LaSeF (P63/mmc): calculated and measured properties

Band gap: calculated: DFT (LDA) 1.57 eV; DFT-r2SCAN 2.14 eV; PBEsol+SOC 1.48 eV; DFT-PBEsol 1.56 eV; DFT-HSE06 2.62 eV; HISS+SOC 2.85 eV; DD-r2SCANH with spin-orbit coupling 2.96 eV; TPSS 1.78 eV; AM05 1.71 eV; r2SCAN+rVV10 2.08 eV; r2SCAN+D4 2.13 eV; HSE06@PBE 2.81 eV | lab: 2.81 eV (powder, diffuse reflectance)
Lattice constant a: calculated: DFT-PBEsol 4.176 Å; DFT-r2SCAN 4.219 Å | lab: 4.217 Å
Lattice constant c: calculated: DFT-PBEsol 8.123 Å; DFT-r2SCAN 8.239 Å | lab: 8.188 Å